Simulation summary

KSrNb2O6F (Immm, #71), Ti_Nb defect, 1 out of 8 by r2SCAN meta-GGA (remark: doubtful) => net magnetic moment of the simulation cell (spin only) 0.333 μ_B, highest spin moment of any atom 0.039 μ_B
wakefieldite (yttrium vanadate) by DD-r2SCANH => calculated largest Eg near the Fermi energy 5.572 eV, calculated electronic gap between occupied and empty levels 5.572 eV [expt.: band gap = 3.8 eV (zircon, single crystal, optical absorption and reflectance)]
RhPt2Zn, (100) film, about 8 Å thick ({110} on the underlying tetragonal axes), with Ni for the outermost Pt by r2SCAN meta-GGA => electron work function 4.6 eV
Cs2HfCl4Br2 (C2/m, #12) by r2SCAN meta-GGA => formation energy -2.2 eV per atom
ZnGaNO (Pmc21, #26) by SevenNet-l3i5 (machine-learned potential) => formation energy -1.0 eV per atom
ZnC4H2O4 (C2/c, #15), P_C defect (next to 1 H), 6.25% P-doped by DFT (PBEsol) => unit-cell parameter a 7.090 Å, b-axis length 6.629 Å, c-axis lattice parameter 13.57 Å, average distance from the dopant site to its nearest neighbor 1.423 Å, change in cell volume per atom 1.470 %
WSiC2 (R3m, #160), (11-20) facet, t_film = 4.6 Å by r2SCAN meta-GGA => surface energy per unit area 2.1 J/m2
ZrAg2In (P4mm, #99), In_Zr^{×} defect, supercell of 32 atoms by r2SCAN+SOC => density of states within about 0.4 eV of the Fermi energy 0.486 states/eV per atom
MnAl6 (Cmcm), Ag substituting for Mn, 1 in 6 by DFT-LDA (remark: doubtful: it includes the strain energy of another functional's geometry) => substitutional energy 1.9 eV
Ti3Cu3O (Fd-3m), S substituting for O, 1 in 4 by r2SCAN meta-GGA => substitutional energy 3.4 eV
KVCl6 (F-43m, #216) by HSE06 hybrid DFT => calculated bandgap 2.0 eV
SnGe4Si (P1, #1), As_Sn defect (next to 2 Ge and 2 Si), 1 out of 4 by HSE06 hybrid DFT => substitutional energy 0.5 eV
V3Pt4Ni (Pmmm), neutral Pt vacancy (next to 4 Pt and 8 V), 32-atom cell by r2SCAN meta-GGA => density of states within about 0.4 eV of the Fermi energy 0.980 states/eV per atom
WRh3 (P63/mmc, #194), Na_W defect, 1 out of 6 by DFT (PBEsol) => density of states within about 0.4 eV of the Fermi energy 0.724 states/eV per atom
Zr3Fe (P4/mmm, #123) by PET-OMat-S (machine-learned potential) (remark: without LO-TO splitting) => top zone-centre optical mode 195 cm⁻¹
W3Mo3Al2 (R32, #155), (10-10) facet, t_film = 8.1 Å by EAM (force field) => surface energy per unit area 1.9 J/m2